{"formula": "Zr4NiGe", "sg": "I422", "case": "As dopant on a Ge site, 1 in every 4 substituted", "xc": "HSEsol", "electronic DOS in a window of about ±0.4 eV centered on the Fermi energy [states/eV per atom]": 0.810}
{"formula": "Ge2Bi2S2Te3", "sg": "R3m", "xc": "r2SCAN+rVV10", "lattice parameter a [angstrom]": 4.127, "c [angstrom]": 51.76}
{"formula": "CuAsSe2", "sg": "Pna21", "xc": "GGA-PBEsol", "frequency of the lowest Γ-point optical mode (negative values denote imaginary frequencies) [cm-1]": 40.46}
{"formula": "ordered Mg0.4Cd0.4Hg0.2S", "sg": "Cm", "case": "(010) facet, d_slab = 8.2 Å", "xc": "HISS", "theoretical smallest direct gap [eV]": 3.430}
{"formula": "MgSc2InN", "sg": "P4/mmm", "case": "neutral Mg-on-Sc antisite, supercell of 30 atoms", "xc": "HSE", "electronic DOS in a window of about ±0.4 eV centered on the Fermi energy [states/eV per atom]": 0.179}
{"formula": "WRu3Ge4", "sg": "R3", "case": "neutral vacant W site, 32 atoms per supercell, pure elements as reference", "xc": "HSE", "remark": "doubtful: it includes the strain energy of another functional's geometry", "formation enthalpy [eV]": -0.26}
{"formula": "RbGeSbBr6", "sg": "P312", "case": "(11-20) surface, 10.8 Å film", "xc": "HLE16", "theoretical smallest direct gap [eV]": 2.593}
{"formula": "Ag4Cu", "sg": "Cmcm", "case": "(001) facet, d_slab = 6.0 Å", "xc": "GGA-PBEsol", "remark": "doubtful: the k-mesh, or the interpolation on it, may be too coarse", "electronic DOS in a window of about ±0.2 eV centered on the Fermi energy [states/eV per atom]": 0.358}
{"formula": "Co2FeAl", "sg": "Fm-3m", "case": "Ti substituting for Co, 1 in 16", "xc": "r²SCAN", "remark": "doubtful", "electronic DOS in a window of about ±0.4 eV centered on the Fermi energy [states/eV per atom]": 0.342, "spin polarization near the Fermi level [%]": 0.82, "total spin moment per cell [Bohr magnetons]": 40.62, "maximum atom-resolved spin moment [Bohr magnetons]": 3.031}
{"formula": "ordered In0.5Ga0.5P0.375As0.625", "sg": "Pm", "case": "C dopant on an As site (site 3 of 5), 1 in every 10 substituted", "xc": "DFT-LDA", "remark": "doubtful: it includes the strain energy of another functional's geometry", "substitution energy [eV]": 2.75}
{"formula": "wolframite-type nickel(II) molybdate", "case": "Re dopant on a Ni site, 1 in every 4 substituted", "xc": "r2SCAN+rVV10", "remark": "not the ground state", "theoretical maximum gap around the Fermi energy [eV]": 0.270, "theoretical ε(lowest unoccupied) − ε(highest occupied) [eV]": 0.000, "lab value": "undoped NiMoO4 (P2/c): band gap 1.7 eV (polycrystal, 295 K, optical reflectance edge)"}
{"formula": "Pb4O2SBr2", "sg": "C2/m", "xc": "HSE", "electron band mass [m_0]": 0.27}
{"formula": "CsKTeCl4I2", "sg": "I-4m2", "xc": "HSE", "threshold energy for strong absorption (10 per micrometer) [eV]": 2.651, "R(589 nm) [%]": 17.38, "refractive index at 589 nm": 2.430, "absorption index k at 589 nm": 0.000, "refractive index at 193 nm": 1.246, "absorption index k at 193 nm": 1.115}
{"formula": "Ba3MoO6", "sg": "R-3", "case": "W dopant on a Mo site (site 2 of 2), 1 in every 4 substituted", "xc": "r²SCAN", "theoretical maximum gap around the Fermi energy [eV]": 2.840, "theoretical ε(lowest unoccupied) − ε(highest occupied) [eV]": 2.840}
{"formula": "BaRuPtO6", "sg": "P312", "xc": "MACE-MPA-0 (machine-learned potential)", "single-crystal elastic constant C44 [GPa]": 26.10, "Poisson's ratio νH in the Hill approximation": 0.341, "polycrystalline P-wave velocity [km/s]": 4.526, "transverse acoustic velocity vT in polycrystalline form [km/s]": 2.225, "Debye temperature from elastic wave velocities [K]": 296.0}
{"formula": "PbZnTe2", "sg": "P3m1", "case": "sheet, 2 ML", "xc": "TASK", "remark": "doubtful", "ionization potential (IP) [eV]": 5.50}
{"formula": "Sc3Zn2In", "sg": "P4/mmm", "xc": "GGA-PBEsol", "electronic DOS in a window of about ±0.4 eV centered on the Fermi energy [states/eV per atom]": 0.758}
{"formula": "ordered InTe0.5S0.5", "case": "sheet", "xc": "r²SCAN", "remark": "doubtful", "ionization potential (IP) [eV]": 5.95}
{"formula": "LaNi2SnP", "sg": "P4/nmm", "case": "(100) facet, d_slab = 8.5 Å", "xc": "r²SCAN", "electronic DOS in a window of about ±0.2 eV centered on the Fermi energy [states/eV per atom]": 0.686}
{"formula": "Zr3Nb2N5", "sg": "C2/m", "case": "(100) surface, 9.2 Å film", "xc": "PET-OMat-S (machine-learned potential)", "surface energy γ [J m⁻²]": 2.14}
{"formula": "A15 V3Ir", "sg": "Pm-3n", "case": "Au substituting for Ir, 1 in 8", "xc": "optB86b-vdW", "electronic DOS in a window of about ±0.4 eV centered on the Fermi energy [states/eV per atom]": 0.926}
{"formula": "Ca3Ta3WN7Cl", "sg": "Cm", "case": "pair in the close arrangement", "xc": "r²SCAN", "remark": "doubtful: the cells may differ in a second way, such as a distortion that only some of them made, so their differences needn't come from the stated change", "pair interaction energy E_int (negative values indicate attraction) [eV]": -3.792}
{"formula": "HfPt2O6", "sg": "P-31m", "case": "neutral vacant O site, 27 atoms per supercell, pure elements as reference", "xc": "r²SCAN", "formation enthalpy [eV]": 2.77}
{"formula": "CuO", "sg": "P42/mmc", "case": "Si substituting for O, 1 in 16", "xc": "SevenNet-0 (machine-learned potential)", "substitution energy [eV]": 2.78}
{"formula": "Sc4MnAl3", "sg": "P4/mmm", "xc": "GGA-PBEsol", "net magnetization [μ_B/atom]": 0.11}
{"formula": "auricupride (AuCu3)", "case": "Ni dopant on an Au site, 1 in every 8 substituted", "xc": "PET-OMat-S (machine-learned potential)", "substitution energy [eV]": 0.29}
{"formula": "AuCuAl", "sg": "Ama2", "case": "neutral vacant Al site, supercell of 36 atoms", "xc": "r2SCAN+D4", "electronic DOS in a window of about ±0.4 eV centered on the Fermi energy [states/eV per atom]": 0.273}
{"formula": "Sc4Rh2CuZn", "sg": "R-3m", "case": "(10-10) facet, d_slab = 5.3 Å", "xc": "GGA-PBEsol", "surface energy γ [J m⁻²]": 1.64}
{"formula": "NaSrLaF6", "sg": "P3", "case": "O dopant on a F site (next to 8 F, 1 La, 1 Na and 2 Sr), 5.56% O substitution", "xc": "HSE", "lattice parameter a [angstrom]": 6.247, "c [angstrom]": 3.850, "⟨d⟩ from the doped site to its 12 NNs [angstrom]": 2.799, "relative change in volume per atom [%]": 0.697}
{"formula": "Ti6CN2", "sg": "P42/mnm", "xc": "mBEEF", "electronic DOS in a window of about ±0.4 eV centered on the Fermi energy [states/eV per atom]": 0.518}
{"formula": "Na3CoO2", "sg": "P42/mnm", "xc": "HISS", "theoretical band gap Eg [eV]": 2.67}
{"formula": "RuIrO4", "sg": "I41md", "xc": "r²SCAN", "single-crystal elastic constant C33 [GPa]": 633.8, "single-crystal elastic constant C44 [GPa]": 119.2, "Poisson's ratio νH in the Hill approximation": 0.336, "polycrystalline P-wave velocity [km/s]": 6.810, "transverse acoustic velocity vT in polycrystalline form [km/s]": 3.385, "Debye temperature from elastic wave velocities [K]": 516.5}